First-principles data

Ni2RaAs2 (#139) by r2SCAN, from the optical spectrum → plasma frequency of the Drude term 4.59 eV
Cd3I4Cl2 (Pmmn) by r2SCAN+rVV10 → V/N 32.6 Å3/atom
NaAu2Sb (Fm-3m) by r2SCAN meta-GGA → theoretical density 11.02 g/cm3, E_coh 2.80 eV per atom, N(EF) 0.265 per eV per atom
ReTaSr2O6 (#225) by r2SCAN meta-GGA → max. atomic moment 1.04 Bohr magnetons, magnetization 0.18 T, magnitude of the spin polarisation P at the Fermi energy 100 %, energy change from FM to the most stable non-FM ordering 118 meV per magnetic atom
cadmium borohydride (Cd(BH4)2) (#118) by HSE06 hybrid DFT → theoretical direct gap Eg^dir 5.26 eV
RuMg2Lu2 (#139) by r2SCAN meta-GGA → magnetization M 0.00 μB per atom
Co2CrWB2 (#31) by DFT (PBEsol) → theoretical density 11.04 g/cm3, N(EF) 0.41 per eV per atom
Ga4SeS3 (R3m) by r2SCAN+rVV10 → theoretical density 4.22 g/cm3, signed distance to the hull of all other phases (positive above) 14 meV/atom, E_coh 3.74 eV per atom
InTa2S4 (Imm2) by r2SCAN meta-GGA → V/N 22.2 Å3/atom
NH4AgCl4 (#81) by vdW-DF-cx → magnetization M 0.00 μB per atom
Ca4Pd7Ge6 (Im-3m) by PBEsol, Reuss's bound at 300 K → Reuss lower bound on the bulk modulus at T = 300 K from GGA-PBEsol 83.5 GPa
SnIrNaH6 (#216) by DD-r2SCANH with spin-orbit coupling → bandgap difference (lowest direct − fundamental, DD-r2SCANH) 0.04 eV
LaSrO2 (#129) by r2SCAN meta-GGA → ΔEf -3.00 eV per atom
K2NiF5 (P212121) by r2SCAN+U → bulk modulus 40 GPa
IrNiTc (#63) by r2SCAN meta-GGA → theoretical band gap Eg 0.00 eV
ordered Sn0.5Si0.5F3 (#143) by r2SCAN meta-GGA (remark: without LO-TO splitting) → highest-frequency Γ mode without LO–TO splitting 719 cm⁻¹
Pt2TeCl2 (#72) by DFT (PBE) → magnetization M 0.00 μB per atom
ε-molybdenum trioxide by r2SCAN+D4 → me* 1.08 m0
PtCdF6 (#148) by r2SCAN meta-GGA → V/N 13.8 Å3/atom; vs lab value: volume = 13.82 Å³/atom (diffraction)
Na2SO4 (C2) by HSE06 hybrid DFT → theoretical band gap Eg 6.59 eV
IrSc2H2 (#139) by r2SCAN meta-GGA → theoretical density 7.89 g/cm3, signed distance to the hull of all other phases (positive above) 23 meV/atom, E_coh 4.85 eV per atom, N(EF) 0.22 per eV per atom
LuReC2 (P63/mmc) by r2SCAN meta-GGA → theoretical density 13.93 g/cm3, signed distance to the hull of all other phases (positive above) 96 meV/atom, E_coh 7.09 eV per atom, N(EF) 0.07 per eV per atom
In2CaP2 (#164) by r2SCAN meta-GGA → ΔEf -0.71 eV per atom
Li4ZrPt3Au2 (P4/mmm) by r2SCAN meta-GGA → theoretical density 12.01 g/cm3, signed distance to the hull of all other phases (positive above) 49 meV/atom, E_coh 4.28 eV per atom, N(EF) 0.30 per eV per atom
GaAc2LuO6 (#225) by r2SCAN meta-GGA (remark: without LO-TO splitting) → highest-frequency Γ mode without LO–TO splitting 779 cm⁻¹
InBiTeSe2 (#160) by r2SCAN meta-GGA → theoretical density 6.69 g/cm3, signed distance to the hull of all other phases (positive above) 78 meV/atom, E_coh 2.84 eV per atom
HfMgLi2S4 (#82) by r2SCAN meta-GGA → magnetization M 0.00 μB per atom
Zn2SeCl2 (#119) by DD-RSH-CAM with spin-orbit coupling → theoretical band gap Eg 4.21 eV
SnCoY (#62) by r2SCAN, from the Fermi surface → mean plasma energy ħω_p 1.54 eV
zirconium nitride fluoride (ZrNF) (#14) by HSE06 hybrid DFT → high-frequency dielectric constant 5.14, frequency of the lowest Γ-point optical mode 101 cm⁻¹, highest phonon frequency at Γ with the non-analytical term correction 842 cm⁻¹
MgCuTlTe2 (#119) by r2SCAN+rVV10 → theoretical band gap Eg 0.81 eV
SrAs2 (#139) by r2SCAN+rVV10 → width of the hyperbolic energy window 3.07 eV, chroma 6, CIE 1976 lightness (L*) 86, a* -2, CIELAB b* 6, lowest plasma energy Ep over electric-field directions 1.84 eV